First-principles data

Q: What does DFT (PBE) give for Ca4Al6O12S (I-43m)?
A: The bulk modulus is 89 GPa.

Experiment gives Ag2Te (P21/c) a volume of 22.58 Å³/atom (295 K, diffraction).
Task: estimate the PET-OMat-S (machine-learned potential) result for monoclinic silver telluride.
Answer: volume 24 Å³ per atom

In experiments on Sr3V2O7 (I4/mmm), a = 3.839, c = 20.262 Å (single crystal, single-crystal diffraction).
Q: What does PBE+U give for Ruddlesden–Popper Sr3V2O7 (I4/mmm)?
A: The lattice constant a is 3.973 Å and the lattice constant c is 19.94 Å.

Task: estimate the revPBE result for PZT 50/50 (No. 107) (remark: doubtful: it includes the strain energy of another functional's geometry).
Answer: formation energy -2.2 eV per atom

Q: What does DFT (PBE) give for Ag2NiSn (F-43m)?
A: The volume is 17 Å³ per atom.

Task: estimate the DFT (PBE) result for 3C-silver (+1.2% uniaxial strain along [110]).
Answer: energy relative to the unstrained cell 0.533 meV/atom and uniaxial stress, positive in tension 0.906 GPa

Task: estimate the r2SCAN meta-GGA result for ZnCd5Te6 (P31m) (+1% biaxial strain in the (0001) plane).
Answer: energy relative to the unstrained cell 1.291 meV/atom and mean in-plane stress, positive in tension 0.733 GPa

Task: estimate the DFT-LDA result for hexagonal perovskite cesium magnesium chloride (-4.5% biaxial strain in the (0001) plane) (remark: without LO-TO splitting).
Answer: highest zone-center phonon 431 cm⁻¹

Task: estimate the PBE+D3(BJ) result for SnPtS4 (No. 10) (+1% biaxial strain in the (100) plane).
Answer: lowest optical phonon at the zone centre (negative if imaginary) 100.5 cm⁻¹

Task: estimate the HSE06 hybrid DFT result for Cd2SSe (P3m1) (+1% uniaxial strain along [0001]).
Answer: computed smallest direct gap 1.761 eV

Q: What does DFT (PBEsol) give for MgCd3Zn4O8 (No. 6)?
A: The computed smallest direct gap is 0.289 eV.

Q: What does DFT-LDA give for tungsten mononitride (No. 139) (+2.4% biaxial strain in the (001) plane, other dimensions held)?
A: The density of states within about 0.2 eV of the Fermi level is 0.502 states/eV per atom, the energy relative to the unstrained cell is 35.44 meV/atom and the mean in-plane stress, positive in tension is 18.92 GPa.

Task: estimate the r2SCAN meta-GGA result for SnGe7SSe7 (Pm) (remark: doubtful).
Answer: electron effective mass 0.29 electron masses

Q: What does PET-OMAD-S (machine-learned potential) give for Pb3SnS2Se2 (No. 47) (-3% uniaxial strain along [100])?
A: The energy relative to the unstrained cell is 3.036 meV/atom and the uniaxial stress, positive in tension is -1.226 GPa.

Q: What does DFT (PBE) give for CsTe2O6 (R-3m)?
A: The shear modulus (Hill average) is 65.86 GPa, the Young's modulus (Hill average) is 162.0 GPa, the elastic constant C11 is 194.8 GPa, the elastic constant C12 is 51.95 GPa, the elastic constant C13 is 55.94 GPa and the elastic constant C33 is 182.3 GPa.

Q: What does SevenNet-0 (machine-learned potential) give for CdZnO2 (No. 156)?
A: The volume is 15 Å³ per atom.

Task: estimate the HSE06@PBE result for Na3AgO (No. 221) (-2.4% biaxial strain in the (001) plane).
Answer: computed band gap 0.4 eV

Task: estimate the PBE+D3(BJ) result for WMoSe4 (No. 187) (+1.5% biaxial strain in the (0001) plane).
Answer: electron effective mass 0.54 electron masses

Q: What does r2SCAN meta-GGA give for A15 V3Au?
A: The density of states within about 0.2 eV of the Fermi level is 1.604 states/eV per atom.

Q: What does DFT (PBEsol) give for Cd2Zn8S8TeSe (No. 6) (-1.5% uniaxial strain along [100])?
A: The hole mass (harmonic mean over directions) is 0.323 m_e, the energy relative to the unstrained cell is 1.196 meV/atom and the uniaxial stress, positive in tension is -1.114 GPa.

Task: estimate the PBEsol+D3 result for KAg2PS4 (No. 121).
Answer: electron effective mass 0.22 electron masses

Experimentally, TlI (Cmcm) has a Debye temperature of 103 K (polycrystal, calorimetric, specific heat at 1.7-20 K).
Q: What does DFT (PBEsol) give for TlI (Fm-3m)?
A: The Poisson's ratio (Hill average) is 0.322, the longitudinal speed of sound in a polycrystal is 2.039 km/s, the transverse speed of sound in a polycrystal is 1.046 km/s and the elastic Debye temperature is 101.4 K.

Measurements on BN (hexagonal, AA' stacking, P63/mmc) find a highest zone-centre phonon of 1366 cm⁻¹ (Raman spectroscopy).
Q: What does PET-MAD-S 1.6+D3(BJ) (machine-learned potential) give for wurtzite boron nitride (remark: without LO-TO splitting)?
A: The highest zone-center phonon is 1151 cm⁻¹.

Task: estimate the PET-OMat-S (machine-learned potential) result for TaWCrC (No. 164) (remark: without LO-TO splitting).
Answer: highest zone-center phonon 656 cm⁻¹

Task: estimate the DFT (PBEsol) result for MgCd2ZnO4 (No. 6) (+3% uniaxial strain along [001]) (remark: doubtful).
Answer: hole mass (harmonic mean over directions) 0.352 m_e

Q: What does DFT (PBE) give for Fe2Co3Ni (No. 8) (+1.5% biaxial strain in the (100) plane)?
A: The longest distance from Ni to its first shell of neighbours is 2.869 Å and the strain normal to the (100) plane is -1.298 %.

Task: estimate the HSE06@PBE result for PbSrZr2O6 (No. 38).
Answer: computed smallest direct gap 5.071 eV

In experiments on unstrained SnS1.25Se0.75 (alloy, P-3m1), the optical gap is 1.71 eV (300 K, piezoreflectance).
Q: What does HSE03 give for Sn4S5Se3 (No. 156) (+3% biaxial strain in the (0001) plane)?
A: The computed smallest direct gap is 1.231 eV.

Q: What does r2SCAN meta-GGA give for Mg3CdZn2Se6 (No. 156) (+3.38% shear strain between [1-100] and [0001])?
A: The electron effective mass is 0.16 electron masses.

Task: estimate the DFT (PBE) result for Ba3SrZr2O8 (No. 38) (+3% uniaxial strain along [001]).
Answer: volume 17 Å³ per atom

Task: estimate the Stillinger-Weber (force field) result for Zn2Hg2S2TeSe (No. 6).
Answer: volume 25 Å³ per atom

Q: What does DFT (PBE) give for Sc2Mo4Al3C3 (No. 63) (+1.6% biaxial strain in the (001) plane)?
A: The longest distance from Al to its first shell of neighbours is 2.817 Å and the strain normal to the (001) plane is -1.153 %.